Computed values

Crystal; Space group; Case; Method; Remark; Result; experiment
orthorhombic Ni6TaZr (011); Pmma; non-spin-polarized; r2SCAN meta-GGA; -; work function 4.78 eV; -
tetragonal ZnAu3Pd4; P4/mmm; -; RPBE; -; "adsorption energy of H by RPBE -0.25 eV; adsorption energy of S by RPBE -0.69 eV; adsorption energy of H less that of S by RPBE 0.44 eV"; -
monoclinic Hf3Ba2S8; C2/m; -; r2SCAN+rVV10; -; net moment 0.00 μB/atom; -
monoclinic tristrontium aluminate; P21; -; r2SCAN+rVV10; -; bulk modulus 78 GPa; -
orthorhombic indium(II) sulfide; Pnnm; Pd_In; r2SCAN, against HSE06's band edges; -; "defect's donor level, below the conduction-band bottom 1.87 eV; defect's acceptor level, above the valence-band top 1.03 eV; defect's deepest level, from the nearer band edge 1.03 eV; peak of the defect's emission 0.84 eV; defect's classical barrier to capture 0.55 eV"; -
hexagonal BiZr (10-10); P63/mmc; -; r2SCAN meta-GGA; perhaps lowered by a distortion; surface energy 0.79 J/m2; -
Rb3Hg2Cl2F5; I4/mmm; -; r2SCAN meta-GGA; -; bulk modulus 31 GPa; -
hexagonal RuCoNb (10-10); P63/mmc; -; r2SCAN meta-GGA; -; work function 3.92 eV; -
tetragonal Cu2BaSb2; P4/nmm; -; r2SCAN meta-GGA; -; bulk modulus 64 GPa; -
cubic AlIn3P4; P-43m; -; HSE06 hybrid DFT; -; computed band gap 2.07 eV; AlIn3P4 (alloy, P63mc): band gap = 2.05 eV (nanostructure, 300 K, cathodoluminescence)
Nd3IrSi2; Pnma; (100) surface; r2SCAN meta-GGA; -; surface energy 1.06 J/m2; -
LiCo2Ga; I4/mmm; -; r2SCAN meta-GGA; -; "shear modulus 68 GPa; Young's modulus 172 GPa"; -